formula, symmetry, system, method, remark, result, expt.
ZnO, I4cm, "Ni substituting for Zn, 1 in 16", GGA-PBEsol, -, net spin moment of the cell 2.074 μB; largest spin moment on one atom 1.502 μB, -
triclinic Ti₂Sn₃SSe₉, "P1, triclinic", "phosphorus substituting for selenium (P_Se) (site 6 of 9), 1 in 18", r2SCAN+D3(BJ), -, density of states within about 0.4 eV of the Fermi level 0.387 states/eV per atom, -
tetragonal TaNb₁₄Sn, "P4/mmm, tetragonal", "neutral niobium-site vacancy (V_Nb) (site 2 of 5), 32-atom cell", r²SCAN, -, density of states within about 0.4 eV of the Fermi level 1.026 states/eV per atom, -
hexagonal Hf₃Ir₂RhAl₃, "P6̄2m, hexagonal", "(101̄0) facet, 12.4 Å film", MS-PBEl, doubtful: it includes the strain energy of another functional's geometry, surface energy 2.3 J/m2, -
IrAsTe, P21/c, -, HISS+SOC, -, calculated smallest direct gap 1.502 eV, -
LiH2OCl, Pmma, "Br substituting for Cl, 1 in 8", HSE, -, calculated widest gap near the Fermi level 6.384 eV; calculated gap between filled and empty levels 6.384 eV, -
orthorhombic ordered Hf₀.₂₅Ti₀.₇₅Au, "Fmm2, orthorhombic", -, r²SCAN, -, density of states within about 0.4 eV of the Fermi level 0.706 states/eV per atom; spin polarisation near the Fermi level 21.43 %; shear modulus (Hill average) 51.35 GPa; Young's modulus (Hill average) 137.8 GPa; largest spin moment on one atom 1.090 μB; energy of mixing from TiAu and HfAu in the Pmma structure -14.17 meV/atom, -
tetragonal Sr₂As, "I4/mmm, tetragonal", "(100) facet, 4.8 Å film", r²SCAN, -, surface energy 0.3 J/m2, -
Ir2RhCo3, P3m1, "(11-20) surface, 5.3 Å film", GGA-PBEsol, -, mean distance to the nearest neighbour 2.393 Å; distance between the film's outermost nuclei 3.900 Å; shortest distance between two atoms 2.303 Å, -
orthorhombic MgV₂O₅, "Cmcm, orthorhombic", -, DD-RSH-CAM, doubtful, calculated widest gap near the Fermi level 6.013 eV, -
tetragonal Pd₇SnGe₂, "I4/mmm, tetragonal", "(100) facet, 8.0 Å film", HISS, -, calculated band gap 0.0 eV, -
Sr2SnO4, Cmce, "Lu substituting for Sr, 1 in 8", HLE17, -, calculated widest gap near the Fermi level 2.893 eV; calculated gap between filled and empty levels 0.000 eV, "undoped Sr2SnO4 (Cmce): optical gap = 4.6 eV (roughly, at an unstated temperature, by optical absorption)"
rhombohedral BaPdAgZn, "R3m, rhombohedral", "(112̄0) facet, 9.0 Å film", HSE, -, calculated band gap 0.0 eV, -
trigonal TlMnAsI₆, "P312, trigonal", "(112̄0) facet, 7.3 Å film", GAM, -, electron affinity 3.8 eV, -
tetragonal Zr₈Bi, "I4/mmm, tetragonal", -, r2SCAN+SOC, -, calculated band gap 0.0 eV, -
tetragonal Hf₃Ru₂Ni, "P4/mmm, tetragonal", "(110) facet, 11.3 Å film", HSE, -, calculated band gap 0.0 eV, -